Calculations on Mg3Te2Se (Immm) with r2SCAN yield a lattice parameter along the a axis of 4.088 angstrom, a lattice parameter b of 5.805 angstrom, a c-axis length of 12.33 angstrom, a D_calc of 4.622 g/cm^3 and a ⟨dNN⟩ of 2.836 angstrom.

With r2SCAN, we obtain for monoclinic HfO2 (P2_1/c) (external pressure of 6 GPa) a lattice parameter along the a axis of 5.041 angstrom, a lattice parameter b of 5.180 angstrom, a c-axis length of 5.186 angstrom, a D_calc of 10.45 g/cm^3, a ⟨dNN⟩ of 2.059 angstrom and a shortest bond length from O to its first coordination sphere of 2.029 angstrom. As measured, HfO2 (P21/c) has a = 5.116, b = 5.172, c = 5.295 Å (on the paper's own axes). As measured, HfO2 (monoclinic, P21/c) at ambient pressure has a density of 10.3 g/cm³ (powder).

Calculations on orthorhombic O2Te (Fdd2) with r2SCAN (remark: doubtful: two programs disagree under PBEsol) yield a lattice parameter along the a axis of 8.206 angstrom.

With HSE06, we obtain for trigonal ordered Rb0.5K2.5P (P3m1) a lattice parameter along the a axis of 5.716 angstrom, a c-axis length of 10.22 angstrom, a D_calc of 1.969 g/cm^3, a ⟨dNN⟩ of 3.338 angstrom, a shortest bond length from K to its first coordination sphere of 3.300 angstrom and a first-shell K bond distance (max.) of 3.750 angstrom.

Calculations on Cd4S3Te (Cm) with HSE06 yield a lattice parameter along the a axis of 15.81 angstrom, a lattice parameter b of 4.288 angstrom, a c-axis length of 7.407 angstrom, a D_calc of 5.037 g/cm^3, a ⟨dNN⟩ of 2.588 angstrom and a lattice angle β of the conventional cell of 117.8 deg.

With r2SCAN+D3(BJ), we obtain for trigonal AcF2I (P-3m1) (-1.6% strain applied along the [1-100] axis) a lattice parameter along the a axis of 4.308 angstrom, a c-axis length of 11.82 angstrom, a D_calc of 6.777 g/cm^3, a ⟨dNN⟩ of 2.727 angstrom, a shortest bond length from I to its first coordination sphere of 3.407 angstrom and a first-shell I bond distance (max.) of 3.590 angstrom.

Calculations on InFeB2O6 (R-3) (-1% uniaxial strain along [11-20]) with HSE06 (remark: not the ground state) yield a lattice parameter along the a axis of 4.727 angstrom, a c-axis length of 15.10 angstrom, a D_calc of 4.947 g/cm^3, a ⟨dNN⟩ of 1.516 angstrom, a shortest bond length from B to its first coordination sphere of 1.371 angstrom and a first-shell B bond distance (max.) of 1.373 angstrom.

With r2SCAN, we obtain for tetragonal ordered In0.4Ga0.4Al0.2As (I-4m2) a lattice parameter along the a axis of 4.127 angstrom, a c-axis length of 29.30 angstrom, a D_calc of 5.130 g/cm^3 and a ⟨dNN⟩ of 2.502 angstrom.

Calculations on tetragonal Bi2O2Te (I4/mmm) with r2SCAN yield a lattice parameter along the a axis of 3.989 angstrom, a c-axis length of 12.79 angstrom, a D_calc of 9.426 g/cm^3, a ⟨dNN⟩ of 2.561 angstrom, a shortest bond length from O to its first coordination sphere of 2.341 angstrom and a first-shell O bond distance (max.) of 2.341 angstrom. In the lab, it shows a = 3.98, c = 12.7 Å (tetragonal layered).

With r2SCAN, we obtain for trigonal AsAuSb (P3m1) a lattice parameter along the a axis of 3.944 angstrom, a c-axis length of 4.904 angstrom, a D_calc of 9.894 g/cm^3 and a ⟨dNN⟩ of 2.758 angstrom.

With HSE06, we obtain for rhombohedral Ba2OS (R-3m) a lattice parameter along the a axis of 4.191 angstrom, a c-axis length of 20.84 angstrom, a D_calc of 5.071 g/cm^3 and a ⟨dNN⟩ of 2.918 angstrom.

With r2SCAN+D3(BJ), we obtain for monoclinic Se3Zr (P2_1/m) a lattice parameter along the a axis of 5.428 angstrom, a lattice parameter b of 3.759 angstrom, a c-axis length of 9.479 angstrom, a D_calc of 5.683 g/cm^3, a ⟨dNN⟩ of 2.539 angstrom and a lattice angle β of the conventional cell of 97.47 deg. In the lab, it shows a = 5.411, b = 3.749, c = 9.44 Å (on the paper's own axes).

With HSE06, we obtain for Li2SrPbSb2 (P-3m1) a lattice parameter along the a axis of 4.841 angstrom, a c-axis length of 7.851 angstrom, a D_calc of 5.755 g/cm^3 and a ⟨dNN⟩ of 2.998 angstrom.

With r2SCAN, we obtain for orthorhombic AgAuCa2Te6Y2 (Amm2) (+2% (001) biaxial strain) a lattice parameter along the a axis of 11.66 angstrom, a lattice parameter b of 4.389 angstrom, a c-axis length of 14.25 angstrom, a D_calc of 6.051 g/cm^3, a ⟨dNN⟩ of 2.914 angstrom and a shortest bond length from Te to its first coordination sphere of 2.740 angstrom.

Calculations on cubic AgScZn2 (F-43m) with r2SCAN yield a lattice parameter along the a axis of 6.425 angstrom, a D_calc of 7.102 g/cm^3 and a ⟨dNN⟩ of 2.782 angstrom.

With r2SCAN, we obtain for tetragonal ordered Co2NiAl0.5In2.5 (I4/mmm) a lattice parameter along the a axis of 4.229 angstrom, a c-axis length of 19.19 angstrom, a D_calc of 9.233 g/cm^3 and a ⟨dNN⟩ of 2.627 angstrom.

With HSE06, we obtain for Li2GeSe3 (Imm2) (+2% biaxial strain in the (001) plane) a lattice parameter along the a axis of 3.986 angstrom, a lattice parameter b of 12.36 angstrom, a c-axis length of 5.845 angstrom, a D_calc of 3.730 g/cm^3, a ⟨dNN⟩ of 2.403 angstrom and a shortest bond length from Se to its first coordination sphere of 2.307 angstrom.

Calculations on rhombohedral ordered CdS0.25Se0.75 (R3m) with r2SCAN yield a lattice parameter along the a axis of 4.290 angstrom, a c-axis length of 42.08 angstrom, a D_calc of 5.337 g/cm^3 and a ⟨dNN⟩ of 2.612 angstrom.

With r2SCAN, we obtain for tetragonal NiRhZn2 (P4/mmm) a lattice parameter along the a axis of 4.078 angstrom, a c-axis length of 3.010 angstrom, a D_calc of 9.700 g/cm^3 and a ⟨dNN⟩ of 2.534 angstrom.

Calculations on monoclinic ordered Ga0.25Al0.75N (Cm) (-0.5% (001) biaxial strain) with r2SCAN yield a lattice parameter along the a axis of 11.38 angstrom, a lattice parameter b of 3.110 angstrom, a c-axis length of 5.418 angstrom, a D_calc of 4.056 g/cm^3, a ⟨dNN⟩ of 1.889 angstrom and a shortest bond length from Ga to its first coordination sphere of 1.930 angstrom.

Calculations on trigonal NaSi (P3m1) with r2SCAN+D3(BJ) yield a lattice parameter along the a axis of 3.826 angstrom, a c-axis length of 8.004 angstrom, a D_calc of 1.671 g/cm^3 and a ⟨dNN⟩ of 2.656 angstrom.

With r2SCAN, we obtain for BaCaZn (P4/nmm) a lattice parameter along the a axis of 3.917 angstrom, a c-axis length of 14.19 angstrom, a D_calc of 3.703 g/cm^3 and a ⟨dNN⟩ of 3.285 angstrom.

Calculations on tetragonal AgO4PZn (I-4) (+1.6% (001) biaxial strain) with r2SCAN yield a lattice parameter along the a axis of 5.223 angstrom, a c-axis length of 7.310 angstrom, a D_calc of 4.467 g/cm^3, a ⟨dNN⟩ of 1.723 angstrom, a shortest bond length from Zn to its first coordination sphere of 1.950 angstrom and a first-shell Zn bond distance (max.) of 1.950 angstrom.

Calculations on tetragonal C4NbTi4 (I4/m) with r2SCAN yield a lattice parameter along the a axis of 6.932 angstrom, a c-axis length of 4.302 angstrom, a D_calc of 5.340 g/cm^3 and a ⟨dNN⟩ of 2.077 angstrom.

Calculations on monoclinic O3PbZr (P2_1/m) (external pressure of 4 GPa) with r2SCAN yield a lattice parameter along the a axis of 5.559 angstrom, a lattice parameter b of 3.442 angstrom, a c-axis length of 7.090 angstrom, a D_calc of 8.530 g/cm^3, a ⟨dNN⟩ of 2.123 angstrom and a shortest bond length from Zr to its first coordination sphere of 2.063 angstrom. In experiments on O3PbZr (Pbam) at ambient pressure, the density is 8.3 g/cm³.

Calculations on α-O (C2/m) with HSE06+D3 yield a lattice parameter along the a axis of 6.045 angstrom, a lattice parameter b of 3.436 angstrom, a c-axis length of 4.319 angstrom, a D_calc of 1.409 g/cm^3, a ⟨dNN⟩ of 1.209 angstrom and a lattice angle β of the conventional cell of 122.8 deg. Experimentally, it has a density of 1538 kg/m³ (α).

With r2SCAN, we obtain for rhombohedral Al2Ga2In3Sb7 (R3m) a lattice parameter along the a axis of 4.474 angstrom, a c-axis length of 76.76 angstrom, a D_calc of 5.204 g/cm^3 and a ⟨dNN⟩ of 2.699 angstrom.

Calculations on tetragonal Co4Si (I4/m) with r2SCAN yield a lattice parameter along the a axis of 5.494 angstrom, a c-axis length of 3.588 angstrom, a D_calc of 8.089 g/cm^3, a ⟨dNN⟩ of 2.436 angstrom and an average nearest-neighbor distance around Si (CN = 12) of 2.486 angstrom.

With r2SCAN, we obtain for orthorhombic CaGe2Mn2 (Fmmm) a lattice parameter along the a axis of 5.943 angstrom, a lattice parameter b of 5.948 angstrom, a c-axis length of 10.95 angstrom, a D_calc of 5.067 g/cm^3, a ⟨dNN⟩ of 2.688 angstrom and an average nearest-neighbor distance around Mn (CN = 4) of 2.550 angstrom.

With r2SCAN, we obtain for Bi2GeO5 (Cmc21) a lattice parameter along the a axis of 15.72 angstrom, a lattice parameter b of 5.519 angstrom, a c-axis length of 5.401 angstrom, a D_calc of 8.088 g/cm^3, a ⟨dNN⟩ of 1.956 angstrom and a shortest bond length from O to its first coordination sphere of 1.730 angstrom. As measured, Bi2GeO5 (Cmc21) has a = 15.667, b = 5.493, c = 5.376 Å (diffraction, on the paper's own axes).

Calculations on hexagonal PbSc2 (P6_3/mmc) with PBEsol yield a lattice parameter along the a axis of 5.052 angstrom, a c-axis length of 6.155 angstrom, a D_calc of 7.253 g/cm^3, a ⟨dNN⟩ of 2.970 angstrom and an average nearest-neighbor distance around Sc (CN = 11) of 3.206 angstrom.

Calculations on 2H-SeZn (+3% strain applied along the [1-100] axis) with r2SCAN yield a lattice parameter along the a axis of 4.078 angstrom, a c-axis length of 6.534 angstrom, a D_calc of 5.202 g/cm^3, a ⟨dNN⟩ of 2.460 angstrom, a shortest bond length from Se to its first coordination sphere of 2.460 angstrom and a first-shell Se bond distance (max.) of 2.482 angstrom. Experiment gives unstrained SeZn (hexagonal, P63mc) a = 3.996, c = 6.54 Å. Experiment gives unstrained SeZn (wurtzite, P63mc) a density of 5.26 g/cm³ (300 K).